Computed values

When ZrNb₃N₄ (space group R3̄m, no. 166) (at 2 GPa) is calculated with PBE, the a-axis lattice constant is 3.154 angstrom, the c is 30.70 angstrom, the calculated density is 8.022 g/cm³, the avg. NN distance r_NN is 2.216 angstrom, the shortest Nb nearest-neighbour distance is 2.201 angstrom and the largest Nb–ligand distance in the first coordination shell is 2.222 angstrom.
When platinum disulfide (PtS₂) (space group P3̄m1, no. 164) (-1.6% (0001) biaxial strain) is calculated with PBE+D3(BJ), the a-axis lattice constant is 3.527 angstrom, the c is 4.797 angstrom, the calculated density is 8.331 g/cm³, the avg. NN distance r_NN is 2.383 angstrom, the shortest Pt nearest-neighbour distance is 2.383 angstrom and the largest Pt–ligand distance in the first coordination shell is 2.383 angstrom. When unstrained PtS2 (CdI2 type, P-3m1) is measured, a = 3.544, c = 5.029 Å. When unstrained PtS2 (P-3m1) is measured, the density is 7.66 g/cm³ (298 K).
We ran PBEsol on NbHf₃O₈ (space group C222, no. 21) (uniaxially strained by +1.6% along [100]) and found that its a-axis lattice constant is 5.718 angstrom, its lattice parameter b is 10.25 angstrom, its c is 5.564 angstrom, its calculated density is 7.704 g/cm³, its avg. NN distance r_NN is 2.041 angstrom and its shortest Hf nearest-neighbour distance is 2.048 angstrom.
When Yb₂RbTlS₂Se₂ (space group R3m, no. 160) (-2.4% (0001) biaxial strain) is calculated with PBEsol, the a-axis lattice constant is 3.943 angstrom, the c is 45.61 angstrom, the calculated density is 6.958 g/cm³, the avg. NN distance r_NN is 2.844 angstrom, the shortest Tl nearest-neighbour distance is 3.088 angstrom and the largest Tl–ligand distance in the first coordination shell is 3.124 angstrom.
When B2 ruthenium aluminide is calculated with PBEsol, the a-axis lattice constant is 2.976 angstrom, the calculated density is 8.069 g/cm³ and the avg. NN distance r_NN is 2.577 angstrom. As measured, RuAl (Pm-3m) has a = 2.992 Å (diffraction) and a density of 7.87 g/cm³ (CsCl type (B2), theoretical density).
When GeBiSbTe₄ (space group R3m, no. 160) (-0.8% (0001) biaxial strain) is calculated with rVV10, the a-axis lattice constant is 4.366 angstrom, the c is 41.18 angstrom, the calculated density is 6.695 g/cm³, the avg. NN distance r_NN is 3.058 angstrom, the shortest Bi nearest-neighbour distance is 3.103 angstrom and the largest Bi–ligand distance in the first coordination shell is 3.376 angstrom.
We ran PBE+D3(BJ) on TaPtS₄ (space group P2/m, no. 10) (at 6 GPa) and found that its a-axis lattice constant is 5.141 angstrom, its lattice parameter b is 3.435 angstrom, its c is 5.838 angstrom, its calculated density is 8.124 g/cm³, its avg. NN distance r_NN is 2.412 angstrom and its ⟨d⟩ from the S site to its 3 NNs is 2.426 angstrom.
We ran r²SCAN on WMo₃N₄ (space group P6₃mc, no. 186) (at 7.5 GPa) and found that its a-axis lattice constant is 5.681 angstrom, its c is 5.642 angstrom, its calculated density is 11.11 g/cm³, its avg. NN distance r_NN is 2.131 angstrom, its shortest Mo nearest-neighbour distance is 2.156 angstrom and its largest Mo–ligand distance in the first coordination shell is 2.196 angstrom.